| compound | symmetry | system | theory | result | observed |
|---|---|---|---|---|---|
| ordered Ga0.5Al1.5O3 | R3 | - | CHGNet 0.3.0 (machine-learned potential) | volume 9.0 A^3/atom | - |
| magnesium sulphide (MgS) | P63mc | ε_biax = -3% in the (0001) plane | PET-MAD-S 1.6 (machine-learned potential) | volume 21.9 A^3/atom | unstrained MgS (Fm-3m): volume = 17.61 Å³/atom (diffraction) |
| Al2Au2Th | P4/nmm | ε_biax = -1.5% in the (110) plane | DFT-r2SCAN | density of states within about 0.2 eV of the Fermi energy 0.368 states/eV per atom; energy relative to the unstrained structure 5.697 meV/atom; direction-averaged in-plane stress σ_ip (positive for tension) -2.974 GPa | - |
| CrMoN2 | P4/mmm | - | DFT-PBEsol | total magnetic moment per atom 0.46 μB per atom | - |
| Fe2Ni | I4/mmm | at 1.5 GPa | WC | total magnetic moment per atom 1.85 μB per atom | - |
| Bi | Pmma | started as P2/m | PET-MAD-S 1.6 (machine-learned potential) | total energy with respect to the Pmma structure 0.000 meV/atom | - |
| MnO | I-4m2 | - | DFT-PBE | max. atomic spin moment m_s 3.905 Bohr magnetons | MnO (Fm-3m): ordered moment = 5 μB (for Mn, neutron diffraction) |
| Ti3Ba3O8 | C2/m | uniaxial strain ε = -2% along [100] | DFT-PBE | total magnetic moment per atom 0.14 μB per atom | - |
| hafnia (HfO2) | P42/nmc | - | B3LYP | calculated lowest direct bandgap 6.738 eV | HfO2 (phase not stated): smallest direct gap = 5.9 eV |
| Ge2SiN4 | Pm | +1.2% shear strain between [001] and [010] | HSE06@PBE | calculated lowest direct bandgap 4.393 eV | - |
| Zn5Hg2S6Te | R3m | ε_biax = -1% in the (0001) plane | DFT-PBEsol | a 3.908 angstrom; cell length c 69.17 angstrom; density 5.707 g cm⁻³; nearest-neighbor distance averaged over all atoms 2.371 angstrom; shortest Zn–X distance (X in the first shell) 2.280 angstrom; maximum distance from Zn to its first-shell neighbors 2.620 angstrom | - |
| TiO2 | Fm-3m | on the lattice of ZrO2 | DFT-PBEsol | incompressibility 132 GPa | unstrained TiO2 (rutile, P42/mnm): bulk modulus = 215.5 GPa (adiabatic, ultrasonic) |